Calculated properties

(110)-oriented half-Heusler SnAuY surface, film thickness 4.7 Å; DFT-PBEsol; ionization potential 3.91 eV
(010)-oriented GeSi$_2$N$_4$ surface (#11), film thickness 4.4 Å; hybrid DFT (HSE06); ionization potential 6.66 eV
(11-20)-oriented SnGe$_2$Se$_2$Te surface (#156), film thickness 4.2 Å; DFT-PBE; ionization potential 4.90 eV
(10-10)-oriented wurtzite LiCl surface, film thickness 6.8 Å; hybrid DFT (HSE06); ionization potential 8.57 eV
PtSnTeSSe$_2$, atomically thin sheet; DFT-PBEsol (remark: doubtful); ionization potential 5.36 eV
(10-10)-oriented Ca$_2$PbF$_6$ surface (#164), film thickness 13.7 Å; PBE0@PBE; ionization potential 7.98 eV
Ag3PS4 (Pmn21), (100) surface, 11.3 Å film; DFT-PBEsol; ionization potential 5.61 eV
(111)-oriented Cu$_2$O surface (#224), film thickness 12.1 Å; DFT (LDA); ionization potential 5.06 eV; vs measured: ionisation energy = 5.78 eV ((111) face, 90 K, 6 eV laser photoemission)
AgCl, slab cut parallel to the (001) plane, approximately 11 Å thick, with Li on the outermost Ag sites; vdW-DF-cx; ionization potential 5.33 eV
Sb$_2$Se$_2$Te (#160), atomically thin sheet, layer number N = 1; optB88-vdW (remark: doubtful); ionization potential 5.69 eV
beta-Si3N4 (P63/m), (0001) surface, 7.3 Å film; RPBE; ionization potential 5.58 eV
GaAlAsSb (R3m), (11-20) surface, 8.3 Å film; PBE0@PBE; ionization potential 5.53 eV
alpha-GeSe, atomically thin sheet, layer number N = 1; optB88-vdW; ionization potential 4.70 eV; vs measured: GeSe (orthorhombic layered, Pnma): ionisation energy = 5.48 eV (XPS)
(11-20)-oriented TiO$_2$ surface (#180), film thickness 9.5 Å; DFT (r2SCAN); ionization potential 7.56 eV; vs measured: TiO2 (anatase, I41/amd): ionisation energy = 7.3 eV (valence band maximum relative to vacuum)
ScLuO3 (C2/m), (001) surface, 11.7 Å film; DFT-PBEsol; ionization potential 6.05 eV
rutile HfO2 (P42/mnm), (100) surface, 9.7 Å film; DFT-PBE; ionization potential 7.70 eV